Simulation summary

| compound | space group | case | functional | remark | result | measured |
|---|---|---|---|---|---|---|
| B15 Ga1 Ni8 O48 Sn8 | R3 | - | r²SCAN+U | the magnetic order is undecided | largest site-resolved magnetic moment 1.74 Bohr magnetons; saturation magnetic polarisation Js 0.00 T; FM stabilisation energy against the most favourable competing order 0.0 meV per magnetic atom | - |
| L12 MgAg₃ | - | (221) face | DFT-r2SCAN | - | E_vac − EF 4.11 eV | - |
| GeSi2O6 | C2 | - | DFT-HSE06 | - | volume per atom 13.3 Å3/atom | - |
| Hg5 Pd1 Pr1 | P4/mmm | (001) face | RPBE | relaxed again to a volume 8% larger than its try's | RPBE ΔE_ads(*S) -0.02 eV; RPBE Ead(SH) -0.28 eV; DFT-RPBE adsorption energy of atomic sulfur minus that of SH 0.26 eV | - |
| Fe2 O7 Sr2 | Fd-3m | - | DFT-r2SCAN | the magnetic order is undecided | largest site-resolved magnetic moment 2.59 Bohr magnetons; saturation magnetic polarisation Js 0.53 T; absolute spin polarisation at the Fermi level 99 %; FM stabilisation energy against the most favourable competing order 2 meV per magnetic atom | - |
| Bi2 Ni1 O6 | P4₂/mnm | - | r²SCAN+rVV10 | - | ΔHf -1.04 eV atom⁻¹ | - |
| C1 Ga1 Ta3 | Cmcm | - | DFT-PBEsol | - | magnetization M 0.00 μB per atom | - |
| Cu2 In2 S3 Se1 | C2 | carriers: holes | DFT-HSE06 | - | minimum effective mass of holes over all directions at the HSE06 level 0.79 m₀; mh* in the heaviest direction (HSE06) 1.00 m₀; m*_DOS,h (HSE06) 1.46 m₀; assured valence-band density of states effective mass at the HSE06 level 1.46 m₀; valence band complexity factor Nv*K* from HSE06 2.1; assured p-type complexity factor at the HSE06 level 2.1 | - |
| N5 Sc4 Zr1 | I4/mmm | - | DFT-r2SCAN | - | ΔHf -2.16 eV atom⁻¹ | - |
| Bi1 O4 Zr1 | P-1 | - | G0W0@r²SCAN (with r²SCAN's spin-orbit coupling added) | - | calculated G₀W₀+SOC gap difference Eg(direct) − Eg(fundamental) 0.00 eV | - |
| C15 LaRu2 | Fd-3m | compare: mixture | DFT (LDA) | - | V0 (LDA) 17.88 Å3/atom; E_f (LDA) -0.058 eV atom⁻¹; largest atomic magnetic moment in the local density approximation 0.00 Bohr magnetons | volume = 19.49 Å³/atom (diffraction) |
| Ag2 Cd1 Ge1 S3 Se1 | Cm | - | DFT-HSE06 | - | volume per atom 24.0 Å3/atom | - |
| Cu2 In5 Zr4 | P2/m | (001) face | DFT-r2SCAN | - | surface energy per unit area 1.34 J/m2 | - |
| Ti8W56Ga | R3m | no spin | DFT-r2SCAN | - | ΔHf 0.06 eV atom⁻¹ | - |
| Rh2 Si1 Y1 | P6₃/mmc | (10-11) face | r²SCAN+rVV10 | - | surface energy per unit area 2.23 J/m2 | - |
| O4 Y2 | C2/m | interstitial hydrogen (Hᵢ) | the study of a defect (r²SCAN, against HSE06's band edges) | - | defect formation enthalpy at mid-gap EF under the growth conditions most favourable to the defect 1.05 eV | - |
| Ge1 Sc1 Se3 | Cmc2₁ | - | r²SCAN+D4 | - | magnetization M 0.00 μB per atom | - |
| B1 K1 Se3 Tl2 | P2₁/m | (021) face | r²SCAN+rVV10 | - | surface energy per unit area 0.31 J/m2 | - |
| Co1 Mn2 Sn3 | Cmmm | (001) face | BEEF-vdW, on RPBE's structures | - | BEEF-vdW oxygen adsorption energy E_ads -0.48 eV | - |
| Ca1 O32 Sr3 V12 | C2/m | - | r²SCAN+U | - | ρ 3.55 g/cm^3; decomposition energy (negative if stable) 15 meV/atom | - |
| L10 TiGa | - | (100) face | DFT (LDA) | - | surface energy per unit area 2.11 J/m2 | - |
| Nb3GeN | Cmcm | neutral N vacancy, N-rich | DFT-r2SCAN | - | E_form 2.31 eV | - |
| YAgBi2 | P4/nmm | (111) surface | DFT-r2SCAN | - | surface energy per unit area 0.60 J/m2 | - |
| rhombohedral Fe-I boracite (Fe₃B₇O₁₃I) | - | - | DFT-r2SCAN | - | ρ 4.19 g/cm^3; decomposition energy (negative if stable) -14 meV/atom; cohesive energy of the solid 6.19 eV atom⁻¹ | - |
| Fe1 P4 Si4 | P1 | - | DFT-r2SCAN | - | ρ 3.39 g/cm^3; decomposition energy (negative if stable) -24 meV/atom; cohesive energy of the solid 4.36 eV atom⁻¹ | - |
| Fe3 Sc2 Si1 | P6₃/mmc | (11-20) face | DFT-r2SCAN | - | E_vac − EF 3.81 eV | - |
| In1 Te2 Y3 | Immm | interstitial hydrogen (Hᵢ) | r²SCAN+rVV10 | - | H binding energy (one added atom) 0.10 eV; relaxation volume of one H interstitial 2.3 Å3; ΔM_tot of the cell on adding one H atom 0.00 Bohr magnetons | - |
| B3 Ba3 Br1 O9 Pb2 | C222₁ | - | an estimate of Ce³⁺'s light (r²SCAN+U ΔSCF and a learned potential's force constants) | - | estimated Ce³⁺ Stokes shift 0.45 eV; estimated PL linewidth of each Ce(III) doublet component at room temperature 265 meV | - |
| V2In | I4/mmm | - | DFT-r2SCAN | - | ρ 7.34 g/cm^3; decomposition energy (negative if stable) 22 meV/atom; cohesive energy of the solid 3.94 eV atom⁻¹; density of states at the Fermi level 1.11 per eV per atom | - |
| As7 B1 S48 Sb24 | Cm | - | r²SCAN+D4 | - | ΔHf -0.26 eV atom⁻¹ | - |
| Chevrel phase InMo₆Se₈ | R-3 | (11-20) face | DFT-r2SCAN | - | surface energy per unit area 0.39 J/m2 | - |
| Al2 Cr2 Fe1 Mn1 | P4mm | (110) face | DFT-r2SCAN | - | E_vac − EF 4.57 eV | - |